When La3NTeSe (P21/m) is calculated with DFT-r2SCAN, the lattice parameter a is 9.221 Å, the b is 4.247 Å, the c is 9.612 Å, the ρ is 5.702 g/cm³, the average nearest-neighbor distance ⟨d<sub>NN</sub>⟩ is 2.685 Å and the β (conventional cell) is 99.61 degrees.

When a Pt atom occupying a Co lattice site (PtCo) (site 2 of 2) in Al4 Co2 Cu1 Ni1 (Pmm2) (1 in 8) is calculated with DFT-r2SCAN, the lattice parameter a is 2.846 Å, the b is 4.093 Å, the c is 8.216 Å, the avg. dopant–NN distance (8 neighbors) is 2.547 Å and the per-atom volume change ΔV/V<sub>0</sub> is 1.741 %.

When Ca3 In1 Ni8 (R3m) is calculated with DFT-r2SCAN, the lattice parameter a is 4.973 Å and the c is 24.47 Å.

We ran r2SCAN+D3(BJ) on S2 Se4 Zr3 (P3m1) and found that its lattice parameter a is 3.748 Å and its c is 18.20 Å.

We ran DFT-r2SCAN on an As atom occupying a Te lattice site (AsTe) (site 1 of 3) in Al1 Cu1 Hg2 Te4 (Pmn2<sub>1</sub>) (12.5% As) and found that its lattice parameter a is 8.733 Å, its b is 7.614 Å, its c is 7.271 Å, its avg. dopant–NN distance (4 neighbors) is 2.480 Å and its per-atom volume change ΔV/V<sub>0</sub> is -3.079 %.

We ran DFT-r2SCAN on Pt5Cu2Ga (Pbam) and found that its lattice parameter a is 5.393 Å, its b is 10.72 Å, its c is 3.937 Å, its ρ is 17.11 g/cm³, its average nearest-neighbor distance ⟨d<sub>NN</sub>⟩ is 2.616 Å and its shortest interatomic distance d<sub>min</sub> is 2.582 Å.

We ran DFT-r2SCAN on Sn substituting for Si in A15 Nb3Si (Pm-3n) (1 in 8) and found that its lattice parameter a is 5.127 Å, its avg. dopant–NN distance (12 neighbors) is 2.948 Å and its per-atom volume change ΔV/V<sub>0</sub> is 1.664 %.

We ran DFT-r2SCAN on C3 Hf1 Nb1 Ti1 (I4mm) and found that its lattice parameter a is 3.182 Å, its c is 13.42 Å, its ρ is 8.681 g/cm³, its average nearest-neighbor distance ⟨d<sub>NN</sub>⟩ is 2.188 Å and its shortest interatomic distance d<sub>min</sub> is 2.153 Å.

When a N atom occupying an O lattice site (NO) (2-fold site) in In2 O5 Ti1 (Cmcm) (1 in 30) is calculated with DFT-r2SCAN, the lattice parameter a is 3.908 Å, the b is 10.63 Å, the c is 10.32 Å, the avg. dopant–NN distance (2 neighbors) is 2.082 Å and the per-atom volume change ΔV/V<sub>0</sub> is 0.392 %.

We ran r2SCAN+D3(BJ) on P1 Pd1 S1 (Pbcn) and found that its lattice parameter a is 13.35 Å, its b is 5.677 Å and its c is 5.696 Å. Experiment gives it a = 13.304, b = 5.678, c = 5.693 Å (on the paper's own axes).

We ran DFT-r2SCAN on In1 Na1 P1 (C2/m) and found that its lattice parameter a is 10.29 Å, its b is 4.119 Å and its c is 7.276 Å.

We ran DFT-r2SCAN on Nb3 Pd1 (Pm-3n) and found that its lattice parameter a is 5.174 Å.

We ran DFT-PBEsol on a Sc atom occupying an Y lattice site (ScY) (6-fold site) in Cu1 O6 Y3 (P-1) (1 in 9) and found that its lattice parameter a is 3.496 Å, its b is 5.331 Å, its c is 6.827 Å, its avg. dopant–NN distance (6 neighbors) is 2.131 Å and its per-atom volume change ΔV/V<sub>0</sub> is -1.527 %.

We ran DFT-r2SCAN on an Au atom occupying a Zn lattice site (AuZn) in Ge2 La1 Ni1 Zn1 (I-4m2) (1 in 5) and found that its lattice parameter a is 4.207 Å, its c is 10.38 Å, its avg. dopant–NN distance (4 neighbors) is 2.530 Å and its per-atom volume change ΔV/V<sub>0</sub> is 1.042 %.

We ran DFT-PBEsol on a S atom occupying a N lattice site (SN) in Ba3 Fe1 N3 (P6<sub>3</sub>/m) (1 in 12) and found that its lattice parameter a is 8.017 Å, its c is 5.587 Å, its avg. dopant–NN distance is 2.134 Å and its per-atom volume change ΔV/V<sub>0</sub> is 3.627 %.

When an As atom occupying a Se lattice site (AsSe) (site 2 of 2) in Ca5 Mn1 Se6 (C2/m) (1 in 18) is calculated with DFT-r2SCAN, the lattice parameter a is 7.170 Å, the b is 12.42 Å, the c is 7.173 Å, the avg. dopant–NN distance (6 neighbors) is 2.913 Å and the per-atom volume change ΔV/V<sub>0</sub> is -0.157 %.